crystal; symmetry; system; theory; remark; result; experiment
copper nickel antimonide CuNi5Sb2; I4/mmm, No. 139; -; r2SCAN+rVV10; doubtful: it includes the strain energy of another functional's geometry; ΔE_f -0.1 eV atom⁻¹; -
W4Ru5Al; P4/mmm; -; r2SCAN; -; "crystal density 14.52 g cm⁻³; average distance from each atom to its closest neighbor 2.670 angstrom; length of lattice vector a 2.862 angstrom; c-axis length 17.70 angstrom; d_avg (W site to first-shell neighbours) 2.832 angstrom"; -
zirconium vanadium antimonide ZrVSb; I4/mmm, No. 139; -; HSE06; -; D(E) averaged from about 0.2 eV below to about 0.2 eV above E_F 0.430 states/eV per atom; -
palladium thallium antimonide Pd5TlSb; P4/mmm, No. 123; -; PBEsol; -; D(E) averaged from about 0.2 eV below to about 0.2 eV above E_F 0.187 states/eV per atom; -
intermetallic CoAuCuBi3; P-3m1, No. 164; (11-20) in-plane biaxial strain of -2.4%, no out-of-plane cell relaxation; PBEsol; -; "D(E) averaged from about 0.4 eV below to about 0.4 eV above E_F 0.605 states/eV per atom; ΔE vs. the undeformed cell 17.51 meV atom⁻¹; avg. in-plane stress (+ = tension) -5.669 GPa"; -
Zr5S4Se6; C2/m, No. 12; -; rev-vdW-DF2; -; reciprocal of the direction-averaged inverse hole effective mass 0.260 m0; -
yttrium scandium gallium nitride Y2Sc3Ga2N7; I4mm, No. 107; -; MS0; doubtful: it includes the strain energy of another functional's geometry; ΔE_f -1.3 eV atom⁻¹; -
cobalt zinc tin germanide Co2Zn2SnGe; Amm2, No. 38; -; PBEsol; -; ΔE_f -0.1 eV atom⁻¹; -
HfZrSi2O8; Cm, No. 8; in the HfZrTi2O8 lattice; PBEsol; -; electron effective mass m* 1.99 m0; -
intermetallic AgTl5; I4/mcm, No. 140; -; r2SCAN; -; "elastic modulus C33 49.03 GPa; elastic modulus C44 4.03 GPa; Hill-averaged Poisson ratio 0.435; longitudinal sound velocity v_l (polycrystalline) 1.887 km/s; polycrystalline shear wave velocity 0.641 km/s; θ_D^el 70.81 K"; -
SrCuSF; P4/nmm, No. 129; -; PBEsol; -; calculated E_g^dir 1.624 eV; band gap 3.1 eV
rubidium zinc mercury fluoride Rb2ZnHgF6; Fm-3m, No. 225; -; r2SCAN; -; mean atomic volume 16 A^3/atom; -
Mg5Zn2Se3Te4; R3m; -; r2SCAN; -; "crystal density 4.092 g cm⁻³; average distance from each atom to its closest neighbor 2.618 angstrom; length of lattice vector a 4.340 angstrom; c-axis length 74.61 angstrom; average of the 4 shortest interatomic distances from the Mg site 2.674 angstrom"; -
hafnium titanium tungsten nitride HfTi2W2N5; R3m, No. 160; -; PBEsol+DMFT; -; "largest long-lived d-shell local moment in the paramagnetic state 0.107 μ_B; maximum instantaneous local moment of a d shell 1.426 μ_B; mass enhancement m*/m 1.087"; -
lead magnesium sulfide PbMg2S3; P3m1, No. 156; -; vdW-DF; -; mean atomic volume 28 A^3/atom; -
intermetallic Ag6Cu2Zn; Fmmm, No. 69; -; PET-OMat-S (machine-learned potential); -; "G_Hill 23.84 GPa; VRH Young's modulus 66.11 GPa; Hill-averaged Poisson ratio 0.387; longitudinal sound velocity v_l (polycrystalline) 3.659 km/s; polycrystalline shear wave velocity 1.574 km/s; θ_D^el 209.7 K"; -
Bi2SSeTe; Pm, No. 6; -; HSE06+D3(BJ); doubtful: it includes the strain energy of another functional's geometry; ΔE_f -0.4 eV atom⁻¹; -
D03-ordered Fe3Al; -; under uniaxial strain of +1.5% in the [110] direction, other dimensions fixed; MEAM (force field); -; "ΔE vs. the undeformed cell 2.228 meV atom⁻¹; uniaxial stress (tension positive) 3.927 GPa"; -
Ba4Al6O12S; I-43m, No. 217; -; r2SCAN; -; B_0 88 GPa; -
Zn2OS; Pmmn, No. 59; -; B1WC; -; calculated VBM–CBM gap 2.2 eV; ZnO0.5S0.5 (alloy): band gap 2.6 eV (films by pulsed laser deposition and ALD)
La6TiNbBi10; P-31m; +1% biaxial strain in the (0001) plane; PBEsol; -; mean atomic volume 29 A^3/atom; -
CdBiAsO5; P-1, No. 2; +1.5% (001) biaxial strain; r2SCAN; -; "ΔE vs. the undeformed cell 1.787 meV atom⁻¹; avg. in-plane stress (+ = tension) 1.554 GPa"; -
KNaZnCdSbAs; P3m1; -; mTASK; -; reciprocal of the direction-averaged inverse hole effective mass 0.155 m0; -
CuAgC8N6; Cm, No. 8; -; r2SCAN+D3(BJ); -; "unit-cell edge length b 7.871 angstrom; c-axis length 5.974 angstrom; crystal density 2.580 g cm⁻³; average distance from each atom to its closest neighbor 1.299 angstrom; angle β between the conventional lattice vectors a and c 118.7 °"; -
C3H6NSb; C2/c; at 4 GPa; DD-RSH-CAM; -; calculated VBM–CBM gap 5.1 eV; -
intermetallic Hf5Ga4; P6_3/mcm, No. 193; -; MACE-MPA-0 (machine-learned potential); without LO-TO splitting; highest phonon wavenumber at q = 0 (without LO–TO splitting) 207 cm-1; -
vanadium selenide VSe2; P-3m1, No. 164; AFM, alternating (10-11) planes; rev-vdW-DF2; -; "D(E) averaged from about 0.4 eV below to about 0.4 eV above E_F 0.688 states/eV per atom; highest spin magnetic moment among all atomic sites 0.000 μ_B; energy relative to the ferromagnetically initialized configuration 2.71 meV per V atom"; -
Ca4PbBi2O2; Pmm2; -; AM05; -; calculated VBM–CBM gap 0.5 eV; -
Na2ZnSiSe4; I-4, No. 82; 2 GPa; PET-MAD-S 1.6 (machine-learned potential); -; mean atomic volume 24 A^3/atom; -
hafnium zirconium vanadium selenide HfZrVSe6; P312, No. 149; -; PBEsol+DMFT; -; "largest long-lived d-shell local moment in the paramagnetic state 1.345 μ_B; maximum instantaneous local moment of a d shell 2.095 μ_B; mass enhancement m*/m 2.139"; -
potassium zinc arsenide KZn4As3; P4/mmm, No. 123; -; r2SCAN; -; electron effective mass m* 0.22 m0; -
potassium oxide KO; P6_3/mmc, No. 194; -; HSE06@PBE; -; calculated E_g^dir 4.277 eV; -